With r2SCAN meta-GGA, we obtain for K2NiC2O6 (Fdd2) a magnetic moment per atom of 0.18 μ_B/atom.

Calculations on Ba2MnGe2O7 (P-421m) with PBE+U yield a magnetic moment per atom of 0.00 μ_B/atom.

With GGA-PBE, we obtain for NaCrS2 (C2/m) a magnetic moment per atom of 0.00 μ_B/atom.

Calculations on Cs2TlNiF6 (Fm-3m) (under 10 GPa) with RPBE yield a magnetic moment per atom of 0.12 μ_B/atom.

Calculations on LaMnO3 (Pnma) (-1.6% biaxial strain in the (001) plane) with GGA-PBEsol yield a magnetic moment per atom of 0.74 μ_B/atom.

In the lab, EuAl4 (I4/mmm) shows a saturation moment per atom of 1.36 μB (tetragonal BaAl4-type, single crystal, in a saturating field, 2 K, magnetisation versus field). Calculations on EuAl4 (I4/mmm) with GGA-PBEsol yield a magnetic moment per atom of 1.39 μ_B/atom.

Calculations on Ba2LaRuO6 (R-3) (under 5 GPa) with HSE06@PBE yield a magnetic moment per atom of 0.30 μ_B/atom.

With TPSS, we obtain for TiAg3 (Pm-3m) a magnetic moment per atom of 0.54 μ_B/atom.

With GGA-PBEsol, we obtain for Cs2MoNaF6 (Fm-3m) (+2.4% biaxial strain in the (111) plane, other dimensions held) a magnetic moment per atom of 0.30 μ_B/atom.

Calculations on Rb2CoSe2 (Ibam) with GGA-PBEsol (remark: not the ground state) yield a magnetic moment per atom of 0.60 μ_B/atom.

With GGA-PBE, we obtain for Li4CuCoO4 (P2/m) a magnetic moment per atom of 0.20 μ_B/atom.

Calculations on BaSrRu2O6 (P4/mmm) with LAK yield a magnetic moment per atom of 0.42 μ_B/atom.

Calculations on Cd2FeNi3O8 (R-3m) with r2SCAN meta-GGA yield a magnetic moment per atom of 0.57 μ_B/atom.

Calculations on V3Ta3C4 (P-3m1) (under 5 GPa) with GGA-PBEsol yield a magnetic moment per atom of 0.13 μ_B/atom.

Calculations on Fe3N4 (Fd-3m) with r²SCAN+rVV10 yield a magnetic moment per atom of 0.20 μ_B/atom.

Calculations on CoPtNi (P3m1) (-0.75% strain applied along the [11-20] axis) with GGA-PBEsol yield a magnetic moment per atom of 0.89 μ_B/atom.

With GGA-PBE, we obtain for FePtPdNi (P2/m) (+4.5% strain along [100], no Poisson relaxation) a magnetic moment per atom of 1.16 μ_B/atom.

Calculations on HfTiV2O8 (Pm) (-3% biaxial strain in (001), no Poisson relaxation) with GGA-PBEsol yield a magnetic moment per atom of 0.17 μ_B/atom.

With WC, we obtain for Cr3MnTe4 (P2/m) a magnetic moment per atom of 1.79 μ_B/atom.

With r²SCAN+rVV10, we obtain for FeS (P-62c) a magnetic moment per atom of 1.00 μ_B/atom.

With DFT-LDA, we obtain for VSe2 (P-3m1) (remark: doubtful) a magnetic moment per atom of 0.00 μ_B/atom.

With GGA-PBE, we obtain for KEuAu2As2 (P-3m1) a magnetic moment per atom of 1.14 μ_B/atom.

Calculations on VPtTe4 (P2/m) with GGA-PBEsol yield a magnetic moment per atom of 0.26 μ_B/atom.

With GGA-PBEsol, we obtain for KFeSe2 (C2/c) (+1.5% biaxial strain in the (001) plane, other dimensions held) a magnetic moment per atom of 0.00 μ_B/atom.

With revPBE, we obtain for RhCu (P-6m2) (-1% biaxial strain in the (0001) plane) (remark: doubtful) a magnetic moment per atom of 0.12 μ_B/atom.

With revPBE, we obtain for Co3IrSiGe (Pm) a magnetic moment per atom of 0.32 μ_B/atom.

Calculations on LaMn2Zn3 (Cmcm) with GGA-PBE yield a magnetic moment per atom of 1.06 μ_B/atom.

Calculations on CrCl6 (Im-3m) (on the lattice of MoCl6) with DFT-LDA (remark: doubtful: the smearing may have much effect on the result) yield a magnetic moment per atom of 0.01 μ_B/atom.

Calculations on YMoSe3 (P3m1) (+3.6% biaxial strain in (0001), no Poisson relaxation) with GGA-PBE yield a magnetic moment per atom of 0.39 μ_B/atom.

Calculations on CoCu2Al (P4mm) with r2SCAN meta-GGA yield a magnetic moment per atom of 0.20 μ_B/atom.

With GGA-PBE, we obtain for HoCoCd2Ga3 (P-4m2) (-3% biaxial strain in the (001) plane) a magnetic moment per atom of 0.53 μ_B/atom.

With GGA-PBEsol, we obtain for TaVCN (P4/mmm) a magnetic moment per atom of 0.10 μ_B/atom.